| Compound | Space group | System | experiment | Theory | Remark | Result |
|---|---|---|---|---|---|---|
| Sn2Pb3Si3 | P3m1 | - | - | MS2 | doubtful: it includes the strain energy of another functional's geometry | formation energy 0.27 eV per atom |
| Ga5NiLu3 | P-62m, hexagonal | +1% uniaxial strain along [0001] | - | DFT (PBE) | - | density of states within about 0.2 eV of the Fermi level 0.270 states/eV per atom; energy relative to the unstrained cell 0.796 meV/atom; uniaxial stress, positive in tension 1.431 GPa |
| GeSnSe4 | - | two-dimensional structure, +1.6% biaxial strain in its plane | - | DFT-LDA | doubtful | electron effective mass 0.37 electron masses |
| Ti4S4SeTe3 | Pm, monoclinic | - | - | HSE06 hybrid DFT | - | calculated band gap 0.00 eV |
| wurtzite SiGe | P63mc | +3% biaxial strain in the (0001) plane, other dimensions held | - | DFT-LDA | - | lowest optical phonon at the zone centre (negative if imaginary) 67.65 cm⁻¹ |
| Cr2FeS4 | Fd-3m, cubic | +2.4% uniaxial strain along [110] | unstrained Cr2FeS4 (Fd-3m): volume 17.83 Å³/atom (diffraction) | DFT (PBEsol) | - | volume 16.4 Å³ per atom |
| Sn5CdO6 | Cm, monoclinic | - | - | MACE-MPA-0+D3(BJ) (machine-learned potential) | - | lowest optical phonon at the zone centre (negative if imaginary) 44.13 cm⁻¹ |
| GeO2 | I-4m2, tetragonal | +2% biaxial strain in the (100) plane | - | DFT-LDA | - | energy relative to the unstrained cell 1.760 meV/atom; mean in-plane stress, positive in tension 0.846 GPa |
| 4H-SiC | - | -2.4% biaxial strain in the (0001) plane | - | EDIP (force field) | - | lowest optical phonon at the zone centre (negative if imaginary) 206.7 cm⁻¹ |
| Ga3Sc2AlPN5 | P3 | +4.5% biaxial strain in the (11-20) plane | - | DFT-LDA | - | calculated band gap 1.96 eV |
| NbNaO3 | R3m, rhombohedral | - | NbNaO3 (perovskite, Pbcm): static permittivity 350 | DFT (PBE) | - | static dielectric constant 54.0 |
| Pd2As | Cmc21, orthorhombic | +1.5% biaxial strain in the (001) plane | unstrained Pd2As (Fe2P type (C22), P-62m): band gap 0 eV (a metal, no gap) | SCAN | - | calculated band gap 0.00 eV |
| Sn3Y | Fm-3m, cubic | at 1 GPa | - | PET-OMat-S (machine-learned potential) | without LO-TO splitting | highest zone-center phonon 107 cm⁻¹ |
| Sr2NiMoO6 | Fm-3m | - | - | DFT (PBE) | - | magnetic moment 0.20 μB per atom |
| face-centered cubic Pt | - | - | volume 15.09 Å³/atom (diffraction) | vdW-DF2 | - | volume 17.5 Å³ per atom |
| ZrRuPb2O6 | I4/m, tetragonal | - | - | RPBE | - | magnetic moment 0.20 μB per atom |